DFT results

| crystal | space group | case | experiment | functional | remark | result |
|---|---|---|---|---|---|---|
| Mg5ZnGa6 | Immm | (001) surface, 6.3 Å film | - | N12 | - | N(E) within ~0.2 eV of E<sub>F</sub> 0.492 states/eV per atom |
| BeLa3CrS7 | P63 | neutral S vacancy (site 3 of 3), 24-atom cell | - | DD-r2SCANH | not the ground state | theoretical maximum gap around the Fermi energy 1.666 eV; theoretical occupied-unoccupied gap 1.666 eV; total spin moment m<sub>s</sub> of the cell 8 Bohr magnetons; largest local spin magnetic moment μ<sub>spin</sub> 3.710 Bohr magnetons |
| Nb<sub>2</sub>W<sub>5</sub> | R-3m | (10-11)-oriented surface, slab thickness = 7.6 Å | - | HSE06 | - | theoretical bandgap 0.00 eV |
| PbHg<sub>4</sub>Se<sub>5</sub> | Imm2 | (100)-oriented surface, slab thickness = 6.6 Å | - | r²SCAN | - | E<sub>surf</sub> 0.19 J m⁻² |
| CuMn2Sn2 | Pmma | - | - | PBEsol+DMFT | - | largest local d moment surviving at long times in the paramagnet 2.924 Bohr magnetons; highest instantaneous on-site magnetic moment of the d electrons 3.223 Bohr magnetons |
| Nb<sub>3</sub>Al<sub>2</sub> | P4/mbm | (100)-oriented surface, slab thickness = 7.0 Å | - | PBEsol | - | N(E) within ~0.2 eV of E<sub>F</sub> 0.941 states/eV per atom |
| Sc4Pt2AuAg | R-3m | (11-20) surface, 7.0 Å film | - | LDA | - | N(E) within ~0.2 eV of E<sub>F</sub> 0.709 states/eV per atom |
| post-perovskite CaIrO<sub>3</sub> | - | (110)-oriented surface, slab thickness = 12.1 Å | - | GAM | - | N(E) within ~0.2 eV of E<sub>F</sub> 0.535 states/eV per atom; DOS spin polarization near E<sub>F</sub> -7.92 % |
| La2AlGaO6 | P21/c | - | - | HSE06 | - | formation energy from the elements -3.12 eV atom⁻¹ |
| MoPd4 | I4/m | - | - | BEEF-vdW | - | N(E) within ~0.4 eV of E<sub>F</sub> 0.806 states/eV per atom |
| Ge2SeTe | R3m | (11-20) surface, 6.1 Å film | - | HSE06 | - | E<sub>surf</sub> 0.33 J m⁻² |
| Y<sub>5</sub>TiN<sub>6</sub> | C2/m | (010)-oriented surface, slab thickness = 10.1 Å | - | HSE06 | - | work function φ 2.86 eV |
| Y2GaSi2 | P4/mbm | neutral Y vacancy, 30-atom cell | - | OFR2 | - | N(E) within ~0.4 eV of E<sub>F</sub> 0.391 states/eV per atom |
| LaRhAgGa<sub>2</sub> | P4/nmm | (100)-oriented surface, slab thickness = 6.5 Å | - | r2SCAN+D3(BJ)-ATM+SOC | - | theoretical bandgap 0.00 eV |
| ZrTiO4 | I41md | (110) surface, 7.1 Å film | - | r²SCAN | - | ionisation energy 7.77 eV |
| ZrFe<sub>4</sub>Al<sub>8</sub> | C2/m | neutral Fe antisite on the Al site (14-fold site), 26-atom supercell | - | HSE06 | - | N(E) within ~0.4 eV of E<sub>F</sub> 0.316 states/eV per atom; DOS spin polarization near E<sub>F</sub> -19.81 %; total spin moment m<sub>s</sub> of the cell 20.38 Bohr magnetons; largest local spin magnetic moment μ<sub>spin</sub> 3.126 Bohr magnetons |
| Al<sub>3</sub>PAs<sub>2</sub> | C2 | neutral P-site vacancy, 48-atom supercell | - | PBEsol+D3(BJ) | doubtful: the moment doesn't fit the electron count, so bands are partly filled on this k-mesh | total spin moment m<sub>s</sub> of the cell 0.751 Bohr magnetons; largest local spin magnetic moment μ<sub>spin</sub> 0.032 Bohr magnetons |
| (010) Al3GaInAs5 surface | #8 | 4.1 Å film | - | HSE06 | - | mean nearest-neighbour distance 2.415 angstrom; separation of the film's two opposite outermost atomic planes 2.674 angstrom; min. internuclear distance 2.390 angstrom |
| Fe<sub>2</sub>AlB<sub>2</sub> MAB phase | - | - | ordered moment 1.3 μB (for Fe, 8 K, neutron powder diffraction) | r²SCAN | - | N(E) within ~0.4 eV of E<sub>F</sub> 0.195 states/eV per atom; DOS spin polarization near E<sub>F</sub> 25.57 %; largest local spin magnetic moment μ<sub>spin</sub> 1.602 Bohr magnetons |
| RuAgF<sub>6</sub> | P-31c | - | - | PBEsol | - | elastic constant C<sub>13</sub> 9.47 GPa; elastic constant C<sub>33</sub> 26.84 GPa; elastic constant C<sub>44</sub> 11.01 GPa; largest local spin magnetic moment μ<sub>spin</sub> 1.664 Bohr magnetons; VRH Poisson's ratio 0.254 |
| PtAg | P-3m1 | (10-11)-oriented surface, slab thickness = 9.3 Å | - | r²SCAN | - | E<sub>surf</sub> 1.53 J m⁻² |
| Ti<sub>3</sub>Ni<sub>3</sub>GeSi<sub>2</sub> | P-62m | (10-10)-oriented surface, slab thickness = 15.8 Å | - | PBEsol | - | work function φ 3.67 eV |
| 2H-WS<sub>2</sub> | P6<sub>3</sub>/mmc | Ge atom occupying a S lattice site, substituted fraction x = 1/16 | - | r2SCAN+D3(BJ) | - | substitution energy E<sub>sub</sub> 3.98 eV |
| LiZrRhPb | F-43m | (110)-oriented surface, slab thickness = 11.5 Å | - | PET-OMat-S (machine-learned potential) | - | E<sub>surf</sub> 1.24 J m⁻² |
| BSe | Fmm2 | - | - | HSE06+D3 | - | theoretical lowest direct bandgap 4.047 eV; reciprocal of the direction-averaged inverse hole effective mass 0.691 m0 |
| Ti5Sn3 | P63/mcm | Lu substituting for Ti (8-fold site), 1 in 20 | - | rSCAN | - | N(E) within ~0.4 eV of E<sub>F</sub> 0.860 states/eV per atom |
| Sr<sub>3</sub>Al<sub>2</sub>P<sub>4</sub> | C2/c | Ti atom occupying an Al lattice site, 12.5% Ti doping | - | PBEsol | - | total spin moment m<sub>s</sub> of the cell 1 Bohr magnetons; largest local spin magnetic moment μ<sub>spin</sub> 0.452 Bohr magnetons |
| Sc6SbSe5 | C2/m | - | - | r²SCAN | - | mean atomic volume 21.3 A^3/atom |
| tetragonal SrTiO3 | I4/mcm | S substituting for O (6-fold site), 1 in 24 | undoped SrTiO3 (perovskite, I4/mcm): band gap 3.22 eV (single crystal, 8 K, photoluminescence) | HISS | - | theoretical maximum gap around the Fermi energy 3.507 eV; theoretical occupied-unoccupied gap 3.507 eV |
| YSc<sub>2</sub>AlC | P4/mmm | Lu atom occupying an Y lattice site, substituted fraction x = 1/8 | - | SOGGA | doubtful: the average over energy may be far from the value at the Fermi level itself, and can even change the other way | N(E) within ~0.4 eV of E<sub>F</sub> 0.447 states/eV per atom |
| La3FeAu | C2/m | - | - | r²SCAN | - | lattice parameter a 16.62 angstrom; unit-cell parameter b 4.043 angstrom; cell length c 8.686 angstrom; crystal density 7.649 g/cm3; mean nearest-neighbour distance 2.911 angstrom; lattice angle β of the conventional cell 95.09 degrees |
| TaWMoSi<sub>6</sub> | I4mm | (110)-oriented surface, slab thickness = 9.1 Å | - | r²SCAN | - | E<sub>surf</sub> 2.32 J m⁻² |